DFT results

When Mn2FeTe3 in R32 is calculated with DFT-PBE, the formation energy from the elements is 0.0 eV/atom. When GeWO5 in I4mm is calculated with DFT-PBE, the average volume per atom is 17 Å³/atom. We ran DFT (r2SCAN) on CaMgOS in Cm (remark: doubtful: it includes the strain energy of another functional's geometry) and found that its formation energy from the elements is -2.4 eV/atom. When ordered Cd0.75Zn0.25Se in Cm (biaxial ε∥ = +2%, (010) plane) is calculated with HSE06@PBE, the theoretical E_gap is 1.4 eV. We ran Tersoff (force field) on 3C-SiC in F-43m (biaxial ε∥ = +1%, (111) plane) and found that its average volume per atom is 11 Å³/atom. In the lab, unstrained SiC (F-43m) shows a volume of 10.35 Å³/atom (diffraction). When SnCl4 in P2/c is calculated with PBE+D3(BJ), the average volume per atom is 27 Å³/atom. We ran DFT-PBE on FeCoNi2B4 in Pmm2 ([100], [010] shear strain component = +4.5%) and found that its average nearest-neighbor distance is 1.952 Å, its shortest bond length from Fe to its first coordination sphere is 2.077 Å and its maximum first-shell Fe–neighbour separation r_max is 2.191 Å. When AcN in P63mc (biaxial ε∥ = +1.5%, (0001) plane) is calculated with PET-OMat-S (machine-learned potential), the average volume per atom is 25 Å³/atom.